tetragonal AsCCsLa2 (P4mm, No. 99); GGA-PBEsol (remark: without LO-TO splitting); highest optical phonon frequency at Γ 205 cm⁻¹
cubic FeIr3 (Pm-3m, No. 221); GGA-PBE (remark: not the ground state; without LO-TO splitting); highest optical phonon frequency at Γ 180 cm⁻¹
trigonal LaLuO2S (P3m1, No. 156), +0.75% biaxial strain in the (0001) plane; SevenNet-l3i5 (machine-learned potential) (remark: without LO-TO splitting); highest optical phonon frequency at Γ 681 cm⁻¹
tetragonal MoO6W (P4mm, No. 99); PET-MAD-S 1.6 (machine-learned potential) (remark: without LO-TO splitting); highest optical phonon frequency at Γ 992 cm⁻¹
cubic MoNi (Pm-3m, No. 221); MACE-MPA-0 (machine-learned potential) (remark: without LO-TO splitting); highest optical phonon frequency at Γ 123 cm⁻¹
cubic O4SiTi (F-43m, No. 216), at 5 GPa; GGA-PBE (remark: without LO-TO splitting); highest optical phonon frequency at Γ 1119 cm⁻¹
tetragonal Ba3P2SZn (P4/mmm, No. 123), at 1.5 GPa; PET-MAD-S 1.6 (machine-learned potential) (remark: without LO-TO splitting); highest optical phonon frequency at Γ 424 cm⁻¹
tetragonal BaO3Ti, +3% biaxial strain in the (100) plane, other dimensions held; SevenNet-0 (machine-learned potential) (remark: without LO-TO splitting); highest optical phonon frequency at Γ 654 cm⁻¹; vs measured: unstrained BaO3Ti (P4mm): highest zone-centre phonon 515 cm⁻¹ (single crystal, Raman)
cubic O3SrTi (Pm-3m, No. 221); revTPSS (remark: without LO-TO splitting); highest optical phonon frequency at Γ 558 cm⁻¹; vs measured: highest zone-centre phonon 546 cm⁻¹ (cubic perovskite, earlier experimental reports)
FeCoNi6 (R-3m); SevenNet-l3i5 (machine-learned potential) (remark: without LO-TO splitting); highest optical phonon frequency at Γ 265 cm⁻¹
CaBe2CS (P3m1); SevenNet-l3i5 (machine-learned potential) (remark: without LO-TO splitting); highest optical phonon frequency at Γ 837 cm⁻¹
rhombohedral PbSe2Sn (R-3m, No. 166), -3.6% biaxial strain in the (10-10) plane, other dimensions held; PET-MAD-S 1.6 (machine-learned potential) (remark: without LO-TO splitting); highest optical phonon frequency at Γ 150 cm⁻¹
orthorhombic HfO4Sn (Pnc2, No. 30), on the lattice of SnGeO4; GGA-PBEsol (remark: without LO-TO splitting); highest optical phonon frequency at Γ 868 cm⁻¹
tetragonal AgCaLiS2 (I-4m2, No. 119); PET-OMat-S (machine-learned potential) (remark: without LO-TO splitting); highest optical phonon frequency at Γ 365 cm⁻¹
CdHgSTe (P2); PET-OMat-S (machine-learned potential) (remark: without LO-TO splitting); highest optical phonon frequency at Γ 274 cm⁻¹
Br2Ca2CuO2, sheet; PET-OMAD-S (machine-learned potential) (remark: without LO-TO splitting); highest optical phonon frequency at Γ 622 cm⁻¹